Simulation summary

| crystal | symmetry | case | expt. | method | remark | result |
|---|---|---|---|---|---|---|
| CaYPd6Au4 | Immm, orthorhombic | - | - | MACE-MPA-0 (machine-learned potential) | doubtful: the cell and its end members may not have kept one structure | excess enthalpy over a mechanical mixture of P6/mmm CaPd3Au2 and P6/mmm YPd3Au2 -0.476 meV atom⁻¹ |
| BiSb3P4O4 | P1, triclinic | - | - | rVV10 | without LO-TO splitting | highest-frequency Γ mode without LO–TO splitting 963 cm-1 |
| IrNiSb | P4/nmm | - | - | PBEsol+DMFT | - | largest long-lived d-shell local moment in the paramagnetic state 0.004 Bohr magnetons; maximum equal-time d-shell moment 0.936 Bohr magnetons; quasiparticle mass enhancement 1/Z 1.131 |
| Cu2HgO4 | I41/amd | - | - | DFT-LDA | - | theoretical band gap 0.42 eV |
| ordered Sn0.25Ge0.75 | P-4m2, tetragonal | biaxial ε_∥ = +0.5%, (001) plane | - | r2SCAN meta-GGA | - | density of states within about 0.2 eV of the Fermi energy 0.035 states/eV per atom; total energy per atom referenced to zero strain 0.346 meV atom⁻¹; avg. in-plane stress (+ = tension) 0.536 GPa |
| MgZn2Hg3Se4Te2 | Cm, monoclinic | - | - | r2SCAN meta-GGA | - | hole effective mass (harmonic mean over directions) 0.194 m_e; Γ-point frequency of the computational cell's topmost phonon branch 270.3 cm-1; excess enthalpy over a mechanical mixture of P31m MgZn5Se4Te2 and P31m MgHg5Se4Te2 -1.065 meV atom⁻¹ |
| RbTaF6 (rubidium hexafluorotantalate(V)) | Fm-3m, cubic | +3% [111] uniaxial strain | - | r2SCAN meta-GGA | doubtful: two programs disagree under PBEsol | lowest zone-center optical phonon frequency (negative if imaginary) 15.80 cm-1 |
| ZnCdSSe | Cm, monoclinic | at 0.5 GPa | Cd0.5Zn0.5S0.5Se0.5 (wurtzite, P63mc): band gap = 2.43 eV (film, 300 K, optical transmission) | HSE06 hybrid DFT | - | theoretical band gap 2.15 eV |
| InGa2N3 | P3m1, trigonal | biaxial ε_∥ = +2.4%, (0001) plane | - | r2SCAN meta-GGA | - | total energy per atom referenced to zero strain 15.51 meV atom⁻¹; avg. in-plane stress (+ = tension) 7.865 GPa |
| Ag2HgSiS2Se2 | C2 | - | - | r2SCAN meta-GGA | - | formation energy -0.38 eV per atom |
| In4PSb3 | R3m | -4.5% biaxial strain in the (0001) plane, other dimensions held | - | DFT (PBEsol) | - | lowest zone-center optical phonon frequency (negative if imaginary) 20.31 cm-1 |
| Ta2VC | P63/mmc, hexagonal | - | - | r2SCAN meta-GGA | - | density of states within about 0.2 eV of the Fermi energy 0.974 states/eV per atom |
| Ti5MoN6 | P-62m, hexagonal | - | - | r2SCAN meta-GGA | - | density of states within about 0.4 eV of the Fermi energy 0.362 states/eV per atom; electron spin polarization in an energy window around E_F -1.75 %; maximum atom-resolved spin moment 0.563 Bohr magnetons |
| Ta2WCN2 | Pm | - | - | r2SCAN+SOC | - | density of states within about 0.2 eV of the Fermi energy 0.131 states/eV per atom |
| In3AlSbAs3 | R3m | - | - | GAM | - | formation energy 0.00 eV per atom |
| ZrZnSn2 | P4/mmm, tetragonal | - | - | HSE06 hybrid DFT | - | cell volume per atom 21.1 A^3/atom |
| Zr2TiMo3N6 | P312, trigonal | - | - | r2SCAN meta-GGA | - | lattice parameter along the a axis 5.079 Å; cell length c 5.726 Å; ρ 7.817 g/cm^3; average nearest-neighbor distance 2.186 Å |
| Fe2Si (diiron silicide) | P-3m1, trigonal | biaxial ε_∥ = +0.5%, (0001) plane | - | TM | - | cell volume per atom 10.5 A^3/atom |
| CuAlS2 (copper aluminium disulphide) | P63/mmc, hexagonal | +1.2% [11-20] uniaxial strain | unstrained CuAlS2 (I-42d): volume = 18.57 Å³/atom (diffraction) | r2SCAN meta-GGA | - | cell volume per atom 18.6 A^3/atom |
| In3Ga2AsBi4 | R3m, rhombohedral | - | - | PET-MAD-S 1.6 (machine-learned potential) | - | formation energy -0.10 eV per atom |
| TiAgGa | Amm2, orthorhombic | - | - | WC | doubtful: it includes the strain energy of another functional's geometry | formation energy -0.24 eV per atom |
| Ba2AuAs | Fm-3m, cubic | - | - | LDA (VWN) | - | theoretical minimum direct band gap 0.734 eV |
| ordered Ge0.5Si2.5N4 | F-43m, cubic | at 6 GPa | - | DFT (PBEsol) | - | lowest zone-center optical phonon frequency (negative if imaginary) 286.7 cm-1; lattice thermal conductivity (κ_xx + κ_yy + κ_zz)/3 at 300 K 95.00 W/mK; orientation-averaged phonon thermal conductivity at 300 K for isotopically pure material 102.2 W/mK |
| ScSbO3 | R3m, rhombohedral | - | - | vdW-DF-C09 | - | cell volume per atom 14.4 A^3/atom |
| Sr2ScLaIr | P4/mmm | - | - | revTPSS | - | density of states within about 0.2 eV of the Fermi energy 1.317 states/eV per atom |
| Ba2Ag2SeTeF2 | P4mm, tetragonal | - | - | HSE06 hybrid DFT | - | formation energy -2.18 eV per atom |
| AgInGeSe4 | I-4 | +1% uniaxial strain along [001] | - | HSE06 hybrid DFT | - | theoretical minimum direct band gap 1.893 eV; total energy per atom referenced to zero strain 0.228 meV atom⁻¹; σ_uniaxial (tensile > 0) 0.276 GPa |
| In3Al2AsN2P2 | Cm, monoclinic | - | - | DFT (PBEsol) | - | Γ-point frequency of the computational cell's topmost phonon branch 680.1 cm-1; excess enthalpy over a mechanical mixture of Cm In3Al2N3P2 and Cm In3Al2As3P2 62.00 meV atom⁻¹ |
| BaCd2AuZn | I4mm | on the lattice of BaMg2AuZn | - | DFT (PBEsol) | - | ρ_ph(300 K) in the ab plane 24.02 micro-ohm cm; phonon contribution to the c-axis resistivity at 300 K 28.16 micro-ohm cm; electron-phonon coupling parameter 0.594; electron mean free path λ (300 K) 5.591 nm |
| PtNiSi | F-43m, cubic | - | - | MS-PBEl | - | density of states within about 0.2 eV of the Fermi energy 0.512 states/eV per atom; Fermi-surface average of v_F 5.415 10⁵ m/s |
| CrB-type tungsten monoboride | - | +2.4% [010] uniaxial strain | unstrained WB (Cmcm): band gap = 0 eV (a metal, no gap) | optB88-vdW | - | theoretical band gap 0.00 eV |
| InGa2P3 | I-4m2 | at 8 GPa | - | PET-MAD-S 1.6 (machine-learned potential) | - | lowest zone-center optical phonon frequency (negative if imaginary) 67.97 cm-1; lattice thermal conductivity (κ_xx + κ_yy + κ_zz)/3 at 300 K 47.87 W/mK; κ_L (⊥ c, 300 K) 55.25 W/mK; orientation-averaged phonon thermal conductivity at 300 K for isotopically pure material 50.19 W/mK |